Formula & Symmetry & Case & Theory & Remark & Atomic volume [A^3/atom] & expt. \\
\hline
PNO2F6 & C2/m & at 2 GPa & HSE06+D3 & - & 11.2 & - \\
InAlS$_2$Se & Cmc2$_1$ & biaxial ε$_∥$ = +3%, (010) plane & MACE-MPA-0+D3(BJ) (machine-learned potential) & - & 23.7 & - \\
Zr$_4$MoN$_4$ & I4/m & biaxial ε$_∥$ = -0.75%, (001) plane & GGA-PBEsol & - & 12.3 & - \\
Ag$_2$InSbSe$_4$ & Cmme & - & PET-MAD-S 1.6 (machine-learned potential) & - & 23.3 & - \\
VPd$_2$ & Immm & biaxial ε$_∥$ = -1%, (010) plane & GGA-PBEsol & - & 13.7 & unstrained VPd2 (Immm): volume = 14.18 Å³/atom (diffraction) \\
Sr$_3$Zn$_6$Al$_3$SiGe$_2$ & C2 & - & GGA-PBEsol & - & 19.5 & - \\
NiTa$_2$F$_{12}$ & P$\bar{1}$ & - & r²SCAN+rVV10 & - & 12.9 & - \\
CsRb$_2$ReO$_4$ & I$\bar{4}$ & - & PET-OMAD-S (machine-learned potential) & - & 21.5 & - \\
Ta5Nb4 & Fmmm & - & GGA-PBEsol & - & 17.6 & - \\
Cu$_2$CdSnTe$_4$ & I$\bar{4}$2m & - & GGA-PBEsol & - & 29.3 & - \\
RuNi2Ga & P4/mmm & - & r2SCAN meta-GGA & doubtful & 12.2 & - \\
Ru$_2$PtAl$_3$ & Cmmm & - & HSE06 hybrid DFT & - & 13.4 & - \\
MoPt2 & Immm & at 12 GPa & PET-OMAD-S (machine-learned potential) & - & 14.3 & MoPt2 (Immm) at ambient pressure: volume = 15.06 Å³/atom (diffraction) \\
H2TeNF5 & P2_1 & - & r²SCAN+D3(BJ) & - & 11.6 & volume = 12.69 Å³/atom (160 K, diffraction) \\
TaVGe & Imma & uniaxial strain ∥ [100]: -2.4% & r²SCAN+SOC & - & 14.8 & - \\
Au$_3$Sb & Pm$\bar{3}$m & - & revTPSS & - & 18.8 & - \\
TiMn2Cd & P4/mmm & - & GGA-PBEsol & doubtful & 14.4 & - \\
Si$_5$Ge$_6$C & Pm & P = 3 GPa & GGA-PBEsol & - & 18.9 & - \\
LaWO$_4$ & Cmmm & - & r²SCAN-L & - & 14.5 & - \\
bcc vanadium & - & uniaxial strain ∥ [111]: +0.75% & r2SCAN meta-GGA & - & 13.3 & unstrained V (Im-3m): volume = 13.88 Å³/atom (diffraction) \\
NbFeGa$_5$ & P4/mmm & - & PET-OMat-S (machine-learned potential) & - & 15.8 & - \\
Cu$_2$SnS$_2$Te & Imm2 & - & GGA-PBEsol & - & 22.0 & - \\
Ag2CoSnS4 & I-4 & -0.5% biaxial strain in the (001) plane & MACE-MPA-0 (machine-learned potential) & - & 22.8 & - \\
Mn$_3$Fe$_2$Co$_2$ & R3m & biaxial ε$_∥$ = -0.5%, (0001) plane & SevenNet-0 (machine-learned potential) & - & 10.7 & - \\
SrCaF$_4$ & Cmcm & - & GGA-PBEsol & - & 17.5 & - \\
Pd$_2$Pt$_2$Al & I4/mmm & - & GGA-PBEsol & - & 14.4 & - \\
Ba$_2$Al$_2$O$_5$ & P4/mmm & P = 5 GPa & MACE-MPA-0 (machine-learned potential) & - & 13.3 & - \\
NiPd2CuSn4 & C2/m & +2.4% uniaxial strain along [001] & HISS & - & 18.8 & - \\
Lu$_2$AsBi & P4/nmm & - & r²SCAN+SOC & - & 30.0 & - \\
Ir$_3$NiCu$_2$ & P4mm & - & GGA-PBEsol & - & 12.7 & - \\
NpCo$_2$ & Fd$\bar{3}$m & biaxial ε$_∥$ = +2.25%, (001) plane & GGA-PBEsol & - & 13.2 & unstrained NpCo2 (Fd-3m): volume = 14.56 Å³/atom (diffraction) \\
LuLiO$_2$ & P6$_3$/mmc & - & GGA-PBEsol & - & 14.1 & - \\